rhombohedral CsGa7 (#166), +2% uniaxial strain along [0001] by PBEsol -> V/N 22.9 A^3/atom [lab value: unstrained CsGa7 (R-3m): volume 22.97 Å³/atom (diffraction)]
orthorhombic Ni3Pd2RuSi3 (#38), +3% biaxial strain in the (001) plane, other dimensions held by r²SCAN -> density of states N(E) averaged over approximately EF ± 0.2 eV 0.499 states/eV per atom